First-principles data

Crystal, Symmetry, System, Functional, Remark, Computed energy gap [eV], experiment
Zr2TaGe2, P4/mbm, -, PBEsol, -, 0.00, -
orthorhombic TiVO4, "C2221, no. 20", "(110) surface, slab thickness = 4.6 Å", HSE06, -, 2.38, -
Sc5SbSe5, -, "(100) film, about 12 Å thick (on the ordered crystal's own axes), with In for the outermost Sc", HSE06, -, 0.00, -
orthorhombic Y2AgSe, "Cmcm, no. 63", "(001) surface, slab thickness = 6.2 Å", HSE06, -, 0.00, -
tetragonal MgMnAu2, "P4/mmm, no. 123", "(110) surface, slab thickness = 6.8 Å", HSE06, -, 0.00, -
rhombohedral LiOsF6, "R-3, no. 148", -, HISS, -, 4.68, -
trigonal Zr3RuRh2, "P-3m1, no. 164", "(10-10) surface, slab thickness = 11.9 Å", HSE06, -, 0.00, -
CsCl-type ScAu, -, "(110) surface, slab thickness = 4.7 Å", r2SCAN, -, 0.00, "bulk ScAu (CsCl type, Pm-3m): band gap 0 eV (a metal, no gap)"
monoclinic TaMo3Se2S4Te2, "Cm, no. 8", -, r2SCAN+D3(BJ), -, 0.00, -
Hf5RuRh4, -, "(110)-oriented slab, ~9 Å thick, outermost Rh replaced by Ni", HSE06, -, 0.00, -
monoclinic Ba2BiSbO6, -, "(010) surface, slab thickness = 9.0 Å", HISS, -, 2.03, -
hexagonal Pt3Sn, "P63/mmc, no. 194", "(0001) surface, slab thickness = 9.2 Å", HSE12s, -, 0.00, -
Pt2CuIn, I4/mmm, -, HSE06, -, 0.00, -
orthorhombic CaCdOS, "Pmm2, no. 25", -, HSE06, -, 1.53, -
orthorhombic Pd4Au, "Immm, no. 71", "(001) surface, slab thickness = 13.9 Å", HSE06, -, 0.00, -
hexagonal MgCu2In, "P63/mmc, no. 194", "(11-20) surface, slab thickness = 10.9 Å", HSE06, -, 0.00, -
monoclinic Al4Se3S3, "Cm, no. 8", -, LMBJ, -, 3.02, -
monoclinic Ti8Ir2Ga, "C2/m, no. 12", "(110) surface, slab thickness = 8.2 Å", HISS, -, 0.00, -
monoclinic SrRh2As2, "P21/c, no. 14", "(001) surface, slab thickness = 4.2 Å", HSE06, -, 0.00, -
tetragonal CuGa3P2S2, "P-4m2, no. 115", -, AM05, -, 0.74, -
Hf2Se, -, "(0001)-oriented slab, ~12 Å thick, outermost Hf replaced by Sn", HSEsol, -, 0.00, -
Ag2FeSnS4, Pmn21, -, r2SCAN, not the ground state, 0.16, -
rhombohedral La2O3, "R-3c, no. 167", -, HISS+SOC, -, 5.87, "La2O3 (P-3m1): band gap 5.4 eV (single crystal, optical absorption edge)"
tetragonal TaNbSn4, "I422, no. 97", -, HSE06, -, 0.00, -